{"formula": "As1 In1 Pb1 Se1", "sg": "R3m, #160", "case": "on the lattice of CdInAsSe", "xc": "LDA", "computed VBM–CBM gap [eV]": 0.00}
{"formula": "Ga1 Ge3 Mn4", "sg": "R3, #146", "xc": "mBEEF", "computed VBM–CBM gap [eV]": 0.00}
{"formula": "Hg7 Se6 Te1", "sg": "R3m, #160", "case": "at 1 GPa", "xc": "r2SCAN", "computed VBM–CBM gap [eV]": 0.00}
{"formula": "Ga2 Te5", "sg": "I4/m, #87", "case": "+3.38% shear strain between [001] and [100]", "xc": "PBEsol", "computed VBM–CBM gap [eV]": 0.73, "observed": "Ga2 Te5 (I4/m): smallest direct gap = 1.36 eV (film, optical absorption corrected for scattering)"}
{"formula": "Ag2 Pb1 S4 Sn1", "sg": "I222, #23", "case": "started as I222 (form 1)", "xc": "M05-2X", "computed VBM–CBM gap [eV]": 3.84}
{"formula": "Ni12AlSi3", "sg": "P4/mmm", "case": "+3% uniaxial strain along [001]", "xc": "r2SCAN", "computed VBM–CBM gap [eV]": 0.00}
{"formula": "RbPbBi", "sg": "P63mc", "xc": "B3PW91", "computed VBM–CBM gap [eV]": 0.81}
{"formula": "Cd3 Mg1 S2 Te2", "sg": "Pmm2, #25", "case": "+1.6% biaxial strain in the (100) plane", "xc": "r2SCAN", "computed VBM–CBM gap [eV]": 1.20}
{"formula": "Nb2 Ti3 V4", "sg": "P-3m1, #164", "case": "-1% biaxial strain in the (0001) plane", "xc": "HSE06", "computed VBM–CBM gap [eV]": 0.00}
{"formula": "Ni1 Sc1", "sg": "Pm-3m, #221", "xc": "HSE06", "computed VBM–CBM gap [eV]": 0.00}
{"formula": "Ga2 Ge1 Mn5", "sg": "I-4m2, #119", "xc": "PBEsol+DMFT", "remark": "not the ground state", "computed VBM–CBM gap [eV]": 0.00}
{"formula": "Mn1 O6 Y2 Zn1", "sg": "C2/m, #12", "case": "spins ferromagnetic", "xc": "PBEsol", "computed VBM–CBM gap [eV]": 1.59}
{"formula": "Al2 Ca2 Mg1 Tl4", "sg": "P-1, #2", "xc": "r2SCAN", "computed VBM–CBM gap [eV]": 0.00}
{"formula": "Ga3BN3P", "sg": "Cm", "case": "at 9 GPa", "xc": "r2SCAN", "computed VBM–CBM gap [eV]": 0.00}
{"formula": "Ba5 Mg1", "sg": "Cmmm, #65", "xc": "HSE06", "computed VBM–CBM gap [eV]": 0.00}
{"formula": "Ir1 Ni8 Ta2", "sg": "C2/m, #12", "case": "-0.75% biaxial strain in the (001) plane", "xc": "HSE06", "computed VBM–CBM gap [eV]": 0.00}
{"formula": "Ti3VO8", "sg": "Immm", "case": "-0.75% biaxial strain in the (100) plane", "xc": "HSE06", "computed VBM–CBM gap [eV]": 2.40}
{"formula": "Au1 Ir3 Y4", "sg": "P4/mmm, #123", "case": "+3% uniaxial strain along [100]", "xc": "PBEsol", "computed VBM–CBM gap [eV]": 0.00}
{"formula": "NaCu2VSe4", "sg": "P-42m", "xc": "LDA", "computed VBM–CBM gap [eV]": 0.63}
{"formula": "Co2 La2 O5", "sg": "Pbam, #55", "xc": "HSE06", "computed VBM–CBM gap [eV]": 0.00}
{"formula": "Ni1 Pt3 Te4", "sg": "Fmmm, #69", "xc": "SCAN", "computed VBM–CBM gap [eV]": 0.00}
{"formula": "Bi2 Pb1 S4", "sg": "R-3m, #166", "case": "-3% biaxial strain in the (0001) plane, other dimensions held", "xc": "r2SCAN", "computed VBM–CBM gap [eV]": 1.01}
{"formula": "TiTe3", "sg": "P4/mmm", "case": "-2% biaxial strain in the (110) plane", "xc": "HSE06", "computed VBM–CBM gap [eV]": 0.00}
{"formula": "Hf2 Nb1 Se3 Te3", "sg": "P3m1, #156", "case": "+1% biaxial strain in the (0001) plane", "xc": "HSE06", "computed VBM–CBM gap [eV]": 0.00}